r2SCAN predicts that Zr2Si3C4Ge in I-4m2 has a DOS within ~0.2 eV of E$_{F}$ of 0.142 states/eV per atom.
PET-OMat-S (machine-learned potential) gives Ag$_{2}$O$_{2}$Pb in C2/c (biaxial ε$_{∥}$ = -1.2%, (010) plane) a mean atomic volume of 18.4 Å^3/atom. When unstrained Ag2O2Pb (C2/c) is measured, the volume is 17.34 Å³/atom (diffraction).
r2SCAN predicts that Al$_{3}$Pd$_{5}$ in Cmmm has a bulk elastic modulus of 177 GPa.
r²SCAN-L gives Cu3Au-type InPt$_{3}$ (biaxial ε$_{∥}$ = -0.8%, (111) plane) a DOS within ~0.2 eV of E$_{F}$ of 0.772 states/eV per atom, a mean Fermi speed of 3.956 10⁵ m/s, a strain energy of 2.049 meV atom⁻¹ and an average in-plane normal stress (+ tensile, − compressive) of -2.542 GPa.
PBEsol predicts that As$_{2}$Ga$_{3}$LiTe$_{2}$ in P-4m2 has a lowest optical-branch frequency at the BZ center (negative for an imaginary mode) of 37.97 1/cm.
PBEsol0+SOC predicts that AlO$_{4}$Ta in I4$_{1}$md has a mean atomic volume of 10.1 Å^3/atom. Experimentally, AlO4Ta (C2/m) has a volume of 11.73 Å³/atom (diffraction).
r2SCAN predicts that AlGeMo in P3$_{2}$12 (remark: without LO-TO splitting) has a highest Γ-point phonon frequency of 365 1/cm.
r²SCAN+D3(BJ) gives MgPb2I6 in C2/m a minimum first-shell distance around Mg of 2.929 Å and a longest Mg–X distance (X = first-shell neighbor) of 2.997 Å.
PBEsol+DMFT predicts that Mo$_{2}$NbSe$_{2}$Te$_{4}$ in P3m1 has a long-time d-shell moment in the paramagnet (maximum over sites) of 0.287 μB, a maximum equal-time d-shell moment of 1.782 μB and a mass enhancement factor of 1.190.
PBEsol predicts that AsNSr$_{6}$ in C2/m (uniaxial strain ∥ [100]: -2%) has a DOS within ~0.2 eV of E$_{F}$ of 0.835 states/eV per atom, a strain energy of 1.790 meV atom⁻¹ and an applied uniaxial stress (σ > 0 for tension) of -0.632 GPa.
PBEsol gives Ag$_{2}$Cl$_{6}$InTl in R-3 an ε(0) of 10.0.
r2SCAN predicts that AsHfP in P4/nmm has a mean atomic volume of 17.4 Å^3/atom.